First-principles data

formula  symmetry  system  lab value  functional  remark  result
GaInO$_{3}$  R32  -1.5% biaxial strain in the (11-20) plane  unstrained GaInO3 (P63/mmc): volume 11.42 Å³/atom (diffraction)  PET-OMAD-S (machine-learned potential)  -  V/N 11 A^3/atom
AlInO$_{3}$  R3  -  -  PBE+D4  doubtful  directionally averaged hole effective mass (harmonic mean) 3.176 m₀